First-principles data

Hg₂TeO₃ (mercurous tellurite) in Pma2 was studied in r2SCAN+D3(BJ), where its cell volume per atom equals 19.6 Å³/atom. Experimentally, Hg2TeO3 (Pma2) has a volume of 19.69 Å³/atom (diffraction).
Within GLLB-SC, AlN (aluminium nitride) in F-43m (+2% biaxial strain in the (111) plane, other dimensions held) is found to have an electron effective mass m* of 0.29 m₀.
Within DFT-LDA, S10 Sb1 Ta3 in P4mm (remark: doubtful: it includes the strain energy of another functional's geometry) is found to have a formation energy from the elements of -0.35 eV atom⁻¹.
Within PET-MAD-S 1.6 (machine-learned potential), Cu1 Ga2 N4 Sn1 in P-6m2 is found to have a formation energy from the elements of 0.07 eV atom⁻¹.
CuAlTe₂ (copper aluminium ditelluride) in P3m1 was studied in DFT-LDA (remark: doubtful), where its C11 equals 60.97 GPa, its C12 equals 75.83 GPa, its C13 equals 33.09 GPa, its C33 equals 117.6 GPa and its C44 equals 16.42 GPa.
Eu1 Os4 Sb12 in Im-3 (+1% uniaxial strain along [111]) was studied in DFT (PBE) (remark: doubtful), where its average DOS within approximately ±0.4 eV of the Fermi level equals 0.567 states/eV per atom and its spin polarization P close to the Fermi level equals 27.69 %.
ZnGeN₂ (zinc germanium dinitride) in P3m1 (+2.4% uniaxial strain along [11-20], other dimensions held) was studied in DFT (PBE) (remark: without LO-TO splitting), where its maximum zone-center phonon frequency (no LO-TO splitting) equals 728 1/cm. Measurements on unstrained ZnGeN2 (Pna21) find a highest zone-centre phonon of 785.9 cm⁻¹ (single crystal, polarized micro-Raman).
Within r2SCAN meta-GGA, TiV3O8 in P2/m is found to have a cell volume per atom of 10.0 Å³/atom.
Within rSCAN, BaSrTi2O6 in P4mm is found to have a harmonic mean of the directional hole effective masses of 1.214 m₀.
Within DFT (PBE), CoFe in R-3m is found to have a unit cell dimension a of 2.532 angstrom, a c lattice constant of 12.26 angstrom, a density of 8.398 g/cm3, a mean NN distance of 2.512 angstrom and a shortest interatomic distance involving Co of 2.512 angstrom. When CoFe (wairauite, Pm-3m) is measured, the density is 8.23 g/cm³ (calculated from X-ray cell).
TaNb5P6 in Imm2 was studied in DFT-LDA, where its average DOS within approximately ±0.4 eV of the Fermi level equals 0.268 states/eV per atom.
NaCrO₂ (sodium chromium oxide) in C2/m (+3% biaxial strain in the (001) plane) was studied in PBE+U, where its theoretical energy band gap equals 3.00 eV.
Within r2SCAN meta-GGA, Ca1 Mn1 Si1 in P4/nmm (+1.5% uniaxial strain along [001]) is found to have an average DOS within approximately ±0.2 eV of the Fermi level of 0.625 states/eV per atom, a spin polarization P close to the Fermi level of -43.30 % and a highest spin magnetic moment among all atomic sites of 2.609 μB. Measurements on unstrained Ca1 Mn1 Si1 (P4/nmm) find an ordered moment of 2.84 μB (powder, for Mn, neutron diffraction).
Within r2SCAN meta-GGA, Ge1 La1 O7 Si1 Y1 in P1 (+2.4% biaxial strain in the (010) plane) is found to have a theoretical energy band gap of 4.95 eV.
Within DFT (PBE), Li1 Nb1 S3 in R3c (-3% biaxial strain in the (0001) plane) is found to have a cell volume per atom of 18.9 Å³/atom.
Br1 Cu1 H1 Li1 in R3m was studied in PET-MAD-S 1.6 (machine-learned potential), where its bulk modulus B0 equals 31 GPa.